Calculated properties

Task: estimate the r²SCAN+U result for YTiO3 (space group Pca21).
Answer: maximum local magnetic moment 0.24 Bohr magnetons and saturation magnetization 0.00 T
Experiment gives YTiO3 (Pnma) an ordered moment of 0.753 μB (for Ti, the component along the 7.6 Å axis, at 2 K, by neutron diffraction, on a powder). Experiment gives YTiO3 (orthorhombic GdFeO3-type perovskite, Pnma) a saturation moment per atom of 0.168 μB (single crystal, 5 K, SQUID magnetometry).

Task: estimate the r²SCAN+rVV10 result for Ni2RhIr2 (space group C2/m) (remark: the magnetic order is undecided).
Answer: maximum local magnetic moment 0.14 Bohr magnetons, saturation magnetization 0.06 T and modulus of the electron spin polarization P(E_F) 4 %

Q: What does r²SCAN+rVV10 give for PtAl2V2Te7 (space group P-3m1)?
A: The maximum local magnetic moment is 2.56 Bohr magnetons, the saturation magnetization is 0.00 T and the FM stabilisation energy against the most favourable competing order is -44 meV per magnetic atom.

Task: estimate the r²SCAN+U result for MnPdO4 (space group Fdd2).
Answer: maximum local magnetic moment 2.55 Bohr magnetons, saturation magnetization 0.00 T and FM stabilisation energy against the most favourable competing order -9.3 meV per magnetic atom